Calculated properties

Crystal  Symmetry  System  Theory  Remark  Result  experiment
NbTiN2  No. 123  -  rev-vdW-DF2  -  V/N 10 Å³/atom  -
BaMgBiCl  P4/nmm  -  MACE-MPA-0 (machine-learned potential)  without LO-TO splitting  highest optical phonon frequency at Γ 271 cm⁻¹  -
ScPtSb  No. 216  in the ScNiSb lattice  r2SCAN meta-GGA  -  calculated Eg 0.9 eV  -
TiMoN2O2  No. 12  ε_biax = +1% in the (010) plane  DFT (PBEsol)  doubtful  reciprocal of the direction-averaged inverse hole effective mass 1.927 m_e  -
Co3NiB2  No. 42  +1.5% [010] uniaxial strain  vdW-DF-cx  -  magnetic moment per atom 0.4 Bohr magnetons per atom  -
Nb4AsP3  No. 5  +1% [010] uniaxial strain  DFT (PBEsol)  -  longest Nb–X distance (X = first-shell neighbor) 2.577 angstrom; mean transverse strain ε_trans -0.258 %  -
MnPS3  No. 12  -  r2SCAN meta-GGA  -  maximum spin magnetic moment on a single atom 4.355 Bohr magnetons  ordered moment 4.43 μB (monoclinic layered, antiferromagnetic, for Mn, neutron powder diffraction)
alpha-quartz SiO2  -  +2% [0001] uniaxial strain  DFT (PBE)  -  V/N 13 Å³/atom  unstrained SiO2 (P3121): volume 12.62 Å³/atom (diffraction)
ZrNi5  No. 216  -  EAM (force field)  -  V/N 12 Å³/atom  -
HgCdC2O6  No. 148  -  MACE-MPA-0 (machine-learned potential)  without LO-TO splitting  highest optical phonon frequency at Γ 1330 cm⁻¹  -
PdSe2  No. 194  pressurized to 3 GPa  rSCAN  doubtful: it includes the strain energy of another functional's geometry  H − H(1T) 298.6 meV per atom  -
antiperovskite ZnCNi3  -  in the MgCNi3 lattice  DFT (PBE)  -  average DOS within approximately ±0.2 eV of the Fermi level 0.861 states/eV per atom; maximum spin magnetic moment on a single atom 0.000 Bohr magnetons; Drude plasma energy ħω_p averaged over directions 3.400 eV; directionally averaged resistivity–mean free path product 11.26 10⁻¹⁶ Ω m²  -
InGaAsBi  No. 156  -  r2SCAN meta-GGA  doubtful  average DOS within approximately ±0.2 eV of the Fermi level 0.177 states/eV per atom  -
wurtzite GaSb  -  -1% [11-20] uniaxial strain  SevenNet-0 (machine-learned potential)  -  V/N 30 Å³/atom  -
rutile PtO2  No. 136  -  DFT (PBE)  -  V/N 11 Å³/atom  -
beta-Si3N4  P63/m  -2.25% biaxial strain in the (10-10) plane, other dimensions held  DFT (PBEsol)  -  reciprocal of the direction-averaged inverse hole effective mass 1.019 m_e; strain energy per atom 20.51 meV per atom; direction-averaged in-plane stress σip (positive for tension) -14.30 GPa  -
Al4NPAs2  No. 8  -  MACE-MPA-0 (machine-learned potential)  without LO-TO splitting  highest optical phonon frequency at Γ 567 cm⁻¹  -
Sc3Y2N5  No. 139  -  PET-MAD-S 1.6 (machine-learned potential)  -  arithmetic mean of the Voigt and Reuss shear moduli 138.9 GPa; Young's modulus E in the Hill approximation 324.8 GPa; elastic modulus C11 347.3 GPa; elastic modulus C12 73.24 GPa; elastic modulus C13 70.92 GPa; elastic modulus C33 348.3 GPa  -
L10 NiFe  P4/mmm  started as P4/mmm  DFT (PBE)  -  magnetic moment per atom 1.6 Bohr magnetons per atom  Fe0.5Ni0.5 (alloy, Fm-3m): saturation moment per atom 1.56 μB (single crystal, 300 K, disordered, volume magnetization)
cubic perovskite NaMgF3  -  -  GW (G0W0@LDA)  -  calculated Eg 10.5 eV  -
La2ScTaO7  No. 65  in the La2LuTaO7 lattice  DFT (PBE)  doubtful  CBM effective mass 2.01 m_e  -
AlB2-type ScB2  -  -  DFT (PBEsol)  -  lowest zone-centre optic mode frequency (negative when imaginary) 426.2 cm⁻¹  -
Au5AgSn6  P-3m1  -  r2SCAN meta-GGA  -  formation energy -0.1 eV atom⁻¹  -
MnPTe3  -  sheet, -1.5% biaxial strain in its plane  DFT-LDA  -  workfunction 4.4 eV  -
MoSeS  No. 164  (0001)-plane biaxial strain: +3.6%, cell clamped out of plane  GW (G0W0@LDA)  doubtful: the step to a band edge, which was taken from another method's bands, may not hold here  calculated Eg 0.9 eV  MoSeS (P3m1): optical gap 1.68 eV (film, 1 layer, photoluminescence)
CeOTe  F-43m  -  DFT (PBEsol)  doubtful  CBM effective mass 5.01 m_e  -
Ti2WAl9  P4/mmm  -  EAM (force field)  -  arithmetic mean of the Voigt and Reuss shear moduli 26.32 GPa; Young's modulus E in the Hill approximation 70.76 GPa; elastic modulus C11 97.74 GPa; elastic modulus C12 60.85 GPa; elastic modulus C13 65.32 GPa; elastic modulus C33 104.8 GPa  -
Li2Fe3TeO8  No. 186  -  r2SCAN meta-GGA  doubtful: the cell isn't fully relaxed  V/N 11 Å³/atom  -
Sc2GaBi3  No. 187  -  DFT (PBE)  -  average DOS within approximately ±0.2 eV of the Fermi level 0.677 states/eV per atom  -
YBaCuFeO5  No. 99  -1.5% [001] uniaxial strain  DFT-LDA  -  a-axis length 3.827 angstrom; lattice parameter c 7.251 angstrom; ρ 6.656 g/cm³; mean distance to the closest neighbouring atom 2.038 angstrom; shortest Fe–neighbor distance in the first coordination shell 1.829 angstrom; longest Fe–X distance (X = first-shell neighbor) 1.937 angstrom  unstrained YBaCuFeO5 (P4mm): a = 3.867, c = 7.656 Å
MgCdSSe  No. 160  -  PET-OMat-S (machine-learned potential)  -  formation energy -1.0 eV atom⁻¹  -
Ge2SbBiTe5  No. 156  -  rVV10  -  formation energy -0.1 eV atom⁻¹  -